[DFT (PBEsol)] Co2Li (P63/mmc), spin polarization neglected: a-axis length = 4.575 Å, unit-cell edge length c = 7.438 Å, density = 6.148 g/cm^3, average distance from each atom to its closest neighbor = 2.380 Å
[DFT (PBE)] B2 AlFe, (001)-plane biaxial strain: +1.6%, cell clamped out of plane: magnetic moment per atom = 0.4 μB/atom
[LAK] YBi2 (Cmce) (remark: doubtful: it includes the strain energy of another functional's geometry): formation energy from the elements = -0.4 eV atom⁻¹
[CHGNet 0.3.0 (machine-learned potential)] ZrHfCN (Cm), +3% biaxial strain in the (010) plane: volume = 13 Å³/atom
[GFN1-xTB (tight binding)] ordered Si0.5Ge0.25Sn0.25 (P3m1), (0001)-plane biaxial strain: +1%: strain-induced change in total energy = 1.989 meV/atom, average in-plane normal stress (+ tensile, − compressive) = 1.220 GPa
[DFT (PBEsol)] ordered Mg0.5Zn0.5O (C2/m), uniaxially strained by +3% along [010]: lowest zone-centre optic mode frequency (negative when imaginary) = 116.4 1/cm, average electronic part of the relative permittivity = 4.310, directionally averaged long-wavelength refractive index = 2.076
[DFT (PBEsol)] VHfN2 (Imm2): formation energy from the elements = -1.4 eV atom⁻¹
[MACE-MPA-0 (machine-learned potential)] AlFeIn2O6 (C2/m) (remark: without LO-TO splitting): highest optical phonon frequency at Γ = 650 1/cm
[DFT (PBEsol)] HfSnO4 (I41/a): volume = 11 Å³/atom
[PET-OMat-S (machine-learned potential)] Nb2Ti3HfN6 (P4/mmm): formation energy from the elements = -1.5 eV atom⁻¹
[MACE-MPA-0 (machine-learned potential)] ScInO3 (R3c), -0.5% biaxial strain in the (10-10) plane: volume = 13 Å³/atom
[DFT-LDA] tetragonal WSi2: volume = 13 Å³/atom [lab value: volume = 13.48 Å³/atom (diffraction)]
[DFT (PBEsol)] Au2In3 (C2/m): density = 10.71 g/cm^3, average distance from each atom to its closest neighbor = 2.795 Å, a-axis length = 6.516 Å, lattice parameter b = 3.721 Å, unit-cell edge length c = 9.694 Å, ∠(a, c) of the conventional cell = 103.0 °
[DFT (PBEsol)] Ni5Pt4Fe2Mn (Pmmm), uniaxially strained by +1% along [100]: volume = 12 Å³/atom
[Tersoff (force field)] GeSi2 (Imma), at 3 GPa: lowest zone-centre optic mode frequency (negative when imaginary) = 159.6 1/cm
[DFT (PBEsol)] Ga3ScB3 (R3m): volume = 16 Å³/atom
[DFT (PBEsol)] wurtzite MgO (P63mc), +2% biaxial strain in the (11-20) plane: a-axis length = 3.335 Å, unit-cell edge length c = 5.116 Å, density = 2.771 g/cm^3, average distance from each atom to its closest neighbor = 1.984 Å, shortest O–neighbor distance in the first coordination shell = 1.984 Å, maximum distance from O to its first-shell neighbors = 2.002 Å [lab value: unstrained MgO (magnesia, Fm-3m): density = 3.58 g/cm³]
[WC] Hg (P6/mmm), uniaxially strained by +1.6% along [0001]: theoretical energy gap = 0.0 eV [lab value: unstrained Hg (solid): band gap = 0 eV (a metal, no gap)]
[PW91] ordered In1.5Al0.5O3 (Cm) (remark: doubtful: it includes the strain energy of another functional's geometry): formation energy from the elements = -1.8 eV atom⁻¹
[PET-MAD-S 1.6+D3(BJ) (machine-learned potential)] TaBiCs4Br12 (P-3m1): G_VRH = 7.24 GPa, Hill-averaged Young's modulus = 17.94 GPa, single-crystal elastic constant C11 = 23.92 GPa, single-crystal elastic constant C12 = 6.52 GPa, single-crystal elastic constant C13 = 5.36 GPa, single-crystal elastic constant C33 = 20.73 GPa
[DFT (PBEsol)] TiTaC2 (P4/mmm) (remark: without LO-TO splitting): highest optical phonon frequency at Γ = 640 1/cm
[HSE06 hybrid DFT] ZrS2, atomically thin sheet: ionization energy = 6.9 eV
[PET-MAD-S 1.6 (machine-learned potential)] AlGa5P6 (P3m1): volume = 20 Å³/atom
[PBE+D3(BJ)] InGaS2 (P-6m2) (remark: doubtful): average electronic part of the relative permittivity = 6.814, directionally averaged long-wavelength refractive index = 2.610
[PET-MAD-S 1.6 (machine-learned potential)] In3BSb2P2 (Cmm2), at 3 GPa: volume = 24 Å³/atom
[HSE06 hybrid DFT] SiO2 (Pna21), +1.5% shear strain between [100] and [010]: theoretical energy gap = 7.4 eV [lab value: unstrained SiO2 (phase not stated): band gap = 9.0 eV (300 K)]
[DFT (PBE)] MnZn2Si (Fm-3m), at 12 GPa: volume = 13 Å³/atom
[MACE-MPA-0 (machine-learned potential)] ZnCdMg2O4 (C2/m): volume = 11 Å³/atom
[DFT (PBEsol)] ZnS (P63mc), (0001)-plane biaxial strain: +2%: theoretical energy gap = 1.9 eV [lab value: unstrained ZnS (phase not stated): band gap = 3.68 eV (300 K)]
[DFT (PBE)] In2Pb3O5F2 (I4/mmm): electron effective mass m* = 0.49 mₑ
[PBE+D3(BJ)] cinnabar-type HgO, (0001)-plane biaxial strain: -1.5%: strain-induced change in total energy = 1.628 meV/atom, average in-plane normal stress (+ tensile, − compressive) = -0.823 GPa
[DFT-LDA] SrBaTe2O6 (Pm), (001)-plane biaxial strain: +2%: volume = 17 Å³/atom